Simulation summary

GaAlO3 in R-3, #148, R-3 site ordering, fraction of unlike pairs = 62%; HSE06@PBE; computed band gap 5.3 eV [lab value: GaAlO3 (alloy, R-3c): band gap 6.45 eV (film, XPS energy-loss onset)]
YZnPO in R-3m; MACE-MPA-0 (machine-learned potential); volume 17 A^3/atom